DFT results

stannite CuZn2InS4 in I-42m / DFT-r2SCAN / elastic constant C44: 45.49 GPa / Poisson's ratio (Hill average): 0.319 / longitudinal speed of sound in a polycrystal: 5.154 km/s / transverse speed of sound in a polycrystal: 2.657 km/s / elastic Debye temperature: 324.5 K; vs experiment: CuZn2InS4 (sphalerite, cation-disordered, F-43m): Debye temperature = 296 K (ceramic, calorimetric, heat capacity)
Al4Ti3C6 in R-3m / PET-OMat-S (machine-learned potential) / elastic constant C44: 126.3 GPa / Poisson's ratio (Hill average): 0.236